Computed values

LiS5Se3 in P1, triclinic was studied in HSEsol, where its DOS within ~0.4 eV of EF equals 0.238 states/eV per atom.

bismuth(III) telluride in C2/m, monoclinic was studied in TASK, where its computed band gap equals 0.7 eV. Experiment gives Bi2Te3 (Sb2Te3 type) a band gap of 0.13 eV (single crystal, 290 K, indirect, nearly intrinsic crystal, optical transmission).

Within r2SCAN50, InAl5P4As2 in P3m1 is found to have a computed band gap of 3.3 eV.

Within r2SCAN, InNY3 in Pm-3m, cubic ((001)-plane biaxial strain: +2.25%) is found to have a lowest zone-centre optic mode frequency (negative when imaginary) of 103.6 1/cm, a phonon-limited basal-plane resistivity at 300 K of 27.89 micro-ohm cm, a c-axis resistivity due to electron-phonon scattering at 300 K of 29.18 micro-ohm cm, a λ of 0.226 and a mean free path le of conduction electrons at 300 K of 8.774 nm.

Within r2SCAN, YScIn2N4 in P2/m is found to have an electron effective mass of 0.28 m_0.

Within r2SCAN, CaMgS2 in R-3m, rhombohedral (remark: without LO-TO splitting) is found to have a maximum zone-center phonon frequency (no LO-TO splitting) of 318 1/cm.

Within SevenNet-0 (machine-learned potential), O8Ta2W in Cm, monoclinic ((001)-plane biaxial strain: +2.25%) is found to have a mean atomic volume of 15 Å³/atom.

Sc2S in P-3m1 was studied in HSE06 (remark: without LO-TO splitting), where its maximum zone-center phonon frequency (no LO-TO splitting) equals 337 1/cm.

Within HSE06, NaIn3P2Te2 in P-4m2 (-3% biaxial strain in the (001) plane) is found to have a mean atomic volume of 30 Å³/atom.

Within PBEsol, BMgPtRh2 in P4/mmm, tetragonal is found to have a DOS within ~0.2 eV of EF of 0.712 states/eV per atom, a Voigt–Reuss–Hill shear modulus of 93.24 GPa, an aggregate Young's modulus Y (VRH) of 242.0 GPa, a C11 of 390.3 GPa, a C12 of 101.5 GPa and a C13 of 95.47 GPa.

Within r2SCAN, LiO6PbScSn in R3, rhombohedral is found to have an electron effective mass of 0.46 m_0.

Within PBEsol, Cu2GaPSe4 in I-42m, tetragonal (fixed Cu2GaAsSe4 cell) is found to have a DOS within ~0.2 eV of EF of 0.261 states/eV per atom.

Within LDA, NaKZnS2 in P3m1 is found to have a computed band gap of 0.2 eV.

Within PET-MAD-S 1.6 (machine-learned potential), AlCaF6In in P312, trigonal is found to have a mean atomic volume of 17 Å³/atom.

Pt7Ni in Fm-3m (+2% biaxial strain in the (001) plane, other dimensions held) was studied in optB88-vdW, where its DOS within ~0.2 eV of EF equals 1.810 states/eV per atom, its spin polarization near the Fermi level equals -25.39 % and its maximum local spin moment equals 0.898 Bohr magnetons.

NbAl3 in Pm-3m was studied in r2SCAN+rVV10, where its mean atomic volume equals 16 Å³/atom.

wurtzite beryllia (uniaxial ε_[1-100] = +2%, ε⊥ = 0) was studied in SG4, where its energy relative to the unstrained structure equals 3.422 meV atom⁻¹ and its uniaxial stress σ (positive in tension) equals 8.370 GPa.

Ca2LaTaO6 in R-3 was studied in PBEsol, where its θD from the mean sound velocity equals 452.5 K.

Ba2HfO4 in I4/mmm, tetragonal was studied in HSE06+BSE, where its index of refraction at 589 nm (excitons included) equals 2.084.

Within PBEsol, Ag3LiSe4Zr in P-43m, cubic is found to have a mean atomic volume of 25 Å³/atom.

Al4AsGaP4 in R3m, rhombohedral was studied in r2SCAN+SOC, where its mean atomic volume equals 21 Å³/atom.

LiPRhY in F-43m, cubic was studied in PBEsol+DMFT, where its max. long-lived d moment (PM state) equals 0.000 Bohr magnetons and its maximum equal-time d-shell moment equals 1.154 Bohr magnetons.

Within r2SCAN, chalcopyrite ZnGeAs2 in I-42d (+3.6% biaxial strain in the (001) plane) (remark: without LO-TO splitting) is found to have a maximum zone-center phonon frequency (no LO-TO splitting) of 260 1/cm. Experiment gives unstrained ZnGeAs2 (I-42d) a highest zone-centre phonon of 276 cm⁻¹ (room-temperature micro-Raman).

Within optB88-vdW, AlCuPtTi in P4_2/mmc, tetragonal is found to have a mean atomic volume of 14 Å³/atom.

BeMn3S4 in Cm, monoclinic was studied in r2SCAN, where its mean atomic volume equals 19 Å³/atom.

Within HSE06, Ca3SnTe4 in Pm-3m, cubic is found to have a computed band gap of 0.6 eV.

Within mBEEF, CuAu-I-type IrMn is found to have a net spin moment of 0.0 μB per atom.

rock salt zirconium mononitride ((111)-plane biaxial strain: -2.4%) was studied in MACE-MPA-0 (machine-learned potential), where its mean atomic volume equals 12 Å³/atom. As measured, unstrained ZrN (Fm-3m) has a volume of 11.99 Å³/atom (diffraction).

GeTiV in P4/nmm, tetragonal (sheared by +3.6% between the [001] and [110] axes) was studied in SG4, where its computed band gap equals 0.0 eV.

Ag7Sn in Fm-3m, cubic ((111)-plane biaxial strain: +1%) was studied in LDA, where its DOS within ~0.2 eV of EF equals 0.248 states/eV per atom, its energy relative to the unstrained structure equals 2.224 meV atom⁻¹ and its average in-plane stress (tensile positive) equals 2.092 GPa.

Within HSE06, InPdPtSc in F-43m, cubic (remark: without LO-TO splitting) is found to have a maximum zone-center phonon frequency (no LO-TO splitting) of 218 1/cm.

Within PBEsol, SiZn2 in Fm-3m, cubic (remark: doubtful) is found to have a DOS within ~0.4 eV of EF of 0.267 states/eV per atom.